DFT results

Within CHGNet 0.3.0 (machine-learned potential), MgZnV2O6 (space group Amm2) is found to have a cell volume per atom of 14.6 Å³/atom.
Y4Ag4Se3STe4 (space group Cm) was studied in GGA-PBEsol, where its cell volume per atom equals 25.7 Å³/atom.
NbRhP (space group Pnma) was studied in GGA-PBEsol, where its cell volume per atom equals 13.9 Å³/atom.
ZrInTe (space group I4/mmm, no. 139) was studied in MACE-MPA-0 (machine-learned potential), where its cell volume per atom equals 24.4 Å³/atom.
Within GGA-PBEsol, CdZr3 (space group Fmmm) is found to have a cell volume per atom of 21.2 Å³/atom.
Within r²SCAN, Mg$_2$CdHgZn$_2$Te$_6$ (space group C2, no. 5) is found to have a cell volume per atom of 32.5 Å³/atom.
NaSr2O6At (space group Fm-3m) was studied in GGA-PBEsol, where its cell volume per atom equals 14.2 Å³/atom.
Ga5Sb3Se3 (space group Pmm2) was studied in PET-OMat-S (machine-learned potential), where its cell volume per atom equals 29.5 Å³/atom.
Within SevenNet-l3i5 (machine-learned potential), USbS (space group P4/nmm, no. 129) is found to have a cell volume per atom of 23.3 Å³/atom.
Within HSE, Ag3InP2O8 (space group C2/m) is found to have a cell volume per atom of 12.8 Å³/atom.
MgGaAlO4 (space group Imma) was studied in WC, where its cell volume per atom equals 10.1 Å³/atom.
Ti$_2$PtSi$_2$ (space group P4/mbm, no. 127) was studied in r²SCAN, where its cell volume per atom equals 14.7 Å³/atom.
Within MACE-MPA-0 (machine-learned potential), Sr5Ta2Sb2O15 (space group P3m1) is found to have a cell volume per atom of 13.9 Å³/atom.
Within GGA-PBEsol, ordered Mg$_{0.25}$Hg$_{0.75}$S$_{0.25}$Te$_{0.75}$ (space group Amm2, no. 38) is found to have a cell volume per atom of 31.9 Å³/atom.
Mg2ZnN2 (space group C2/m) was studied in GGA-PBEsol, where its cell volume per atom equals 13.2 Å³/atom.
Cr$_2$Cu$_2$SbS$_6$ (space group C2/m, no. 12) was studied in r²SCAN, where its cell volume per atom equals 21.4 Å³/atom.
Cs$_2$CaI$_3$Cl (space group Immm, no. 71) was studied in PET-MAD-S 1.6 (machine-learned potential), where its cell volume per atom equals 46.5 Å³/atom.
TaI3Br (space group C2/m) was studied in HSE06+D3, where its cell volume per atom equals 36.3 Å³/atom.
Within PET-OMat-S (machine-learned potential), CoRu$_3$Cu$_2$Al$_6$ (space group I4mm, no. 107) is found to have a cell volume per atom of 13.2 Å³/atom.
Within r²SCAN, BaLaAl2O6 (space group P4/mmm) is found to have a cell volume per atom of 11.4 Å³/atom.
Within HSE, ordered Cs$_{0.25}$Rb$_{0.75}$PbBr$_3$ (space group Im$\bar{3}$m, no. 229) is found to have a cell volume per atom of 42.0 Å³/atom.
In$_6$P$_2$As$_3$Sb (space group P2/m, no. 10) was studied in PET-MAD-S 1.6 (machine-learned potential), where its cell volume per atom equals 23.1 Å³/atom.
Within r2SCAN+D3(BJ), HfZrTaTe$_2$Se$_4$ (space group Cm, no. 8) is found to have a cell volume per atom of 26.3 Å³/atom.
PbSnSTe (space group Cm, no. 8) was studied in GGA-PBEsol, where its cell volume per atom equals 28.4 Å³/atom.
Within r²SCAN, dimagnesium carbide (space group P$\bar{3}$m1, no. 164) is found to have a cell volume per atom of 14.7 Å³/atom.
ordered W$_{0.25}$Mo$_{0.75}$P$_{1.5}$As$_{0.5}$ (space group Cm, no. 8) was studied in PET-OMAD-S (machine-learned potential), where its cell volume per atom equals 15.0 Å³/atom.
Ca2W2N5 (space group C2/m) was studied in PET-MAD-S 1.6 (machine-learned potential), where its cell volume per atom equals 14.7 Å³/atom.
Ti$_{13}$Ni$_2$ (space group P$\bar{1}$, no. 2) was studied in PET-OMat-S (machine-learned potential), where its cell volume per atom equals 16.3 Å³/atom.
Within r²SCAN, ZrIrFe (space group Imma) is found to have a cell volume per atom of 15.9 Å³/atom.
Within r2SCAN+D3(BJ), tantalum diselenide (space group C2/m, no. 12) is found to have a cell volume per atom of 22.0 Å³/atom. Experiment gives TaSe2 (P63/mmc) a volume of 21.67 Å³/atom (diffraction).
Within PET-OMat-S (machine-learned potential), CoPd$_2$Ni (space group R3m, no. 160) is found to have a cell volume per atom of 13.3 Å³/atom.
Within SevenNet-l3i5 (machine-learned potential), yttrium monocarbide (space group C2/m, no. 12) is found to have a cell volume per atom of 18.5 Å³/atom.